ordered In₀.₇₅Ga₀.₂₅As₀.₇₅Sb₀.₂₅ [R3m, No. 160] by DFT (LDA) (remark: doubtful: it includes the strain energy of another functional's geometry) → E_form -0.18 eV per atom
Nb4Si3GeS4 [I-42m] by r2SCAN+rVV10 (remark: doubtful: it includes the strain energy of another functional's geometry) → E_form -0.79 eV per atom
Ti₂V₃CN₄ [P-6m2, No. 187] by hybrid DFT (HSE06) (remark: doubtful: it includes the strain energy of another functional's geometry) → E_form -1.07 eV per atom
YZr₂Al₆ [P6/mmm, No. 191] by MS-B86bl → E_form -0.47 eV per atom
Cu₂ZnI₄ [P-42m, No. 111] by MS-B86bl → E_form -0.27 eV per atom
BaSrCa₂Li [P4/mmm, No. 123] by r2SCAN+SOC → E_form 0.12 eV per atom
Cs2NaTa3O9 [P-3m1] by MACE-MPA-0+D3(BJ) (machine-learned potential) → E_form -2.67 eV per atom
V₂Ga [I4/mmm, No. 139] by OFR2 → E_form -0.23 eV per atom
Nb3TiC2N2 [Pmm2] by hybrid DFT (HSE06) (remark: doubtful: it includes the strain energy of another functional's geometry) → E_form -1.03 eV per atom
tetragonal potassium niobate by DFT-PBEsol → E_form -2.64 eV per atom [experiment: KNbO3 (orthorhombic perovskite, Amm2): formation enthalpy = -2.769 eV/atom (powder, 298 K, oxide melt solution calorimetry with thermochemical cycle)]
Ca₃La₂ [R-3m, No. 166] by SOGGA → E_form 0.03 eV per atom
HfPt₂Se₆ [R-3, No. 148] by rVV10 → E_form -0.59 eV per atom
ordered Pt₅In₀.₅Ga₀.₅ [C2/m, No. 12] by hybrid DFT (HSE06) → E_form -0.36 eV per atom
SrAlAuS3 [Cmcm] by vdW-DF (remark: doubtful: it includes the strain energy of another functional's geometry) → E_form -1.17 eV per atom
ZnBiS₂I [C2/m, No. 12] by PET-OMat-S (machine-learned potential) → E_form -0.46 eV per atom
CaRuO₄F [C2/m, No. 12] by DFT (LDA) → E_form -1.98 eV per atom
W3Mo [R-3m] by PET-OMat-S (machine-learned potential) → E_form -0.01 eV per atom
GaGeSb₂ [R-3m, No. 166] by DFT-PBEsol → E_form 0.06 eV per atom
Ca2MgF6 [I4/mmm] by rSCAN (remark: doubtful: it includes the strain energy of another functional's geometry) → E_form -4.00 eV per atom
HfAlSi [P-62m, No. 189] by DFT-PBEsol → E_form -0.51 eV per atom
PbFCl-type lanthanum fluorosulfide by PET-MAD-S 1.6 (machine-learned potential) → E_form -3.50 eV per atom
W₈AlC₃ [P422, No. 89] by hybrid DFT (HSE06) → E_form 0.44 eV per atom
ordered MoSi₀.₅Ge₀.₅ [Cmmm, No. 65] by DFT (r2SCAN) → E_form 0.13 eV per atom
ordered AgCd₀.₅Zn₁.₅GaS₄ [P1, No. 1] by mBEEF (remark: doubtful: it includes the strain energy of another functional's geometry) → E_form -0.72 eV per atom